First-principles data

According to rigid-ion Morse (force field), alpha-lithia ((001) plane strained biaxially by +3.6%) has a cell volume per atom of 8 A^3/atom. When unstrained Li2O (Fm-3m) is measured, the volume is 8.22 Å³/atom (diffraction).
According to GGA-PBE, orthorhombic Al₇Cr₅Lu [Imm2, No. 44] has a magnetic moment per atom of 0.0 μB per atom.
At the PBE+D3(BJ) level, hexagonal ZrWSe₄ [P-6m2, No. 187] shows a cell volume per atom of 22 A^3/atom.
At the GFN1-xTB (tight binding) level, trigonal SnSi₅C₄Ge₂ [P3m1, No. 156] (uniaxial strain ε = -1% along [1-100]) shows an average DOS within approximately ±0.4 eV of the Fermi level of 0.158 states/eV per atom.
At the GGA-PBEsol level, Ge2NPO [Cc] (+3.6% biaxial strain in the (001) plane, other dimensions held) shows an effective mass of electrons of 0.27 m0.
According to r²SCAN, monoclinic OsMnMg₂O₆ [P2₁/c, No. 14] has a highest spin magnetic moment among all atomic sites of 3.810 μB.
According to LDA, TiN [Fm-3m] (on the lattice of ZrN) (remark: without LO-TO splitting) has a highest Γ-point phonon frequency of 277 cm^-1.
At the TPSS level, BaI2 [Fm-3m] shows a GH of 7.61 GPa, a Young's modulus (Voigt–Reuss–Hill average) of 20.19 GPa, an elastic stiffness c11 of 37.15 GPa, an elastic stiffness c12 of 10.42 GPa and an elastic stiffness c44 of 5.13 GPa.
According to RPBE, rhombohedral BiCd₂Cl [R3m, No. 160] (at the lattice parameters of Hg₂BiCl) (remark: doubtful) has an average Fermi velocity of 3.023 10⁵ m/s.
According to GGA-PBE, MgPdTe4 [P21/c] has a cell volume per atom of 29 A^3/atom.
At the GGA-PBE level, orthorhombic Sn₃Pb₃STe₅ [Pmmm, No. 47] (under uniaxial strain of +1.5% in the [001] direction, other dimensions fixed) shows a strain-induced change in total energy of 1.688 meV/atom and a uniaxial stress (tension positive) of 1.067 GPa.
According to r²SCAN, cubic RuPbO₃ [Pm-3m, No. 221] (pressurized to 2.5 GPa) has a N(EF) of 0.257 states/eV per atom, a spin polarization ratio near the Fermi energy of -56.77 % and a highest spin magnetic moment among all atomic sites of 1.192 μB.
According to PBE+U, orthorhombic CrCd₂O₄ [Pbam, No. 55] has a unit cell dimension a of 5.514 Å, a b of 9.959 Å and a lattice constant c of 3.090 Å.
According to GGA-PBE, rhombohedral SnGe [R-3m, No. 166] has a ρ of 5.230 g/cm3, an average nearest-neighbor distance ⟨dNN⟩ of 2.662 Å, a unit cell dimension a of 4.391 Å, a lattice constant c of 21.83 Å and a mean Sn-site bond distance (CN = 4) of 2.771 Å.
According to PET-OMat-S (machine-learned potential), chalcopyrite zinc silicon diarsenide has an incompressibility of 67 GPa.
At the PBE+D4 level, wurtzite AlN [P63mc] (+3.6% biaxial strain in the (0001) plane) shows a cell volume per atom of 11 A^3/atom. Experimentally, unstrained AlN (P63mc) has a volume of 10.43 Å³/atom (diffraction).
At the MACE-MPA-0 (machine-learned potential) level, rhombohedral GaAlBi₂O₆ [R3, No. 146] shows a cell volume per atom of 12 A^3/atom.
At the WC level, tetragonal CdLi₂SiS₄ [I-4, No. 82] (uniaxial strain ε = -3% along [001]) shows a computed lowest direct band-gap energy E_dir of 3.205 eV. When unstrained CdLi2SiS4 (orthorhombic, Pmn21) is measured, the band gap is 3.76 eV.
According to PET-OMat-S (machine-learned potential), AgLaO2 [R-3m] has a cell volume per atom of 16 A^3/atom.
According to GGA-PBE, antiperovskite PdMn₃N (magnetic moments reversed on every other (111) plane) (remark: doubtful) has a magnetic moment per atom of 0.0 μB per atom.
At the PBE+D3(BJ) level, trigonal Sn₃GeS₂Se₆ [P-3m1, No. 164] ((0001) plane strained biaxially by +1.6%) shows a cell volume per atom of 24 A^3/atom.
At the PBEsol+D3(BJ) level, orthorhombic PbSi₂C₃ [Imm2, No. 44] (under uniaxial strain of +2.4% in the [010] direction, other dimensions fixed) shows an effective mass of electrons of 0.27 m0.
According to GGA-PBE, tetragonal Y₂TbO₄Cl [P4/mmm, No. 123] has a ρ of 5.254 g/cm3, an average nearest-neighbor distance ⟨dNN⟩ of 2.364 Å, a unit cell dimension a of 3.919 Å, a lattice constant c of 8.977 Å and a mean Tb-site bond distance (CN = 8) of 2.409 Å.
According to GGA-PBEsol, tetragonal Ni₃Co₃Fe₂ [P4mm, No. 99] has a magnetic moment per atom of 1.5 μB per atom.
At the AM05 level, orthorhombic Ti₂ZrHfSi₈ [Amm2, No. 38] ((001) plane strained biaxially by +2%) shows a computed bandgap energy of 0.0 eV.
At the LDA level, Mg4SeTe3 [P3m1] (-1.5% biaxial strain in the (0001) plane, other dimensions held) (remark: without LO-TO splitting) shows a highest Γ-point phonon frequency of 320 cm^-1.
At the MACE-MPA-0 (machine-learned potential) level, trigonal ZrSi₃C₂Ge₂ [P3m1, No. 156] shows an elastic stiffness c11 of 191.4 GPa, an elastic stiffness c12 of 79.97 GPa, an elastic stiffness c13 of 71.09 GPa, an elastic stiffness c33 of 231.6 GPa and an elastic stiffness c44 of -5.56 GPa.
According to PBE0, cubic BaTiO3 [Pm-3m] has a computed bandgap energy of 3.9 eV. Experimentally, it has a band gap of 3.41 eV (thermal gap from high-temperature equilibrium conductivity (above 600 C), conductivity minimum vs PO2).
According to GGA-PBE, tetragonal Al₄Sr [I4/mmm, No. 139] has a cell volume per atom of 22 A^3/atom.
At the r²SCAN level, rhombohedral Hg₇S₄Se₃ [R3m, No. 160] (at the lattice parameters of Cd₇S₄Se₃) shows an average nearest-neighbor distance ⟨dNN⟩ of 2.576 Å and a mean Hg-site bond distance (CN = 4) of 2.596 Å.
At the LDA level, L12 YAl3 [Pm-3m] shows an average DOS within approximately ±0.2 eV of the Fermi level of 0.324 states/eV per atom.
At the PET-OMAD-S (machine-learned potential) level, monoclinic GeSi₁₁ [C2, No. 5] (shear strain of +1.5% between the [100] and [010] directions) shows a strain-induced change in total energy of 0.920 meV/atom and a shearing stress (τ) of 0.947 GPa.